NaTlO2 (R-3m) was studied in PBEsol, where its volume equals 13.5 Å³/atom. Within PBEsol, ScGaAlN3 (I4mm) (+3% shear strain between [110] and [001]) is found to have a calculated smallest direct gap of 0.692 eV. Experimentally, CCaO3 (R-3c) has a volume of 12.20 Å³/atom (diffraction). calcite CCaO₃ (R3̄c, no. 167) was studied in PBE, where its volume equals 12.7 Å³/atom. When unstrained V (Im-3m) is measured, the volume is 13.82 Å³/atom (diffraction). Within MEAM (force field), bcc V (+0.5% [001] uniaxial strain) is found to have a volume of 13.9 Å³/atom.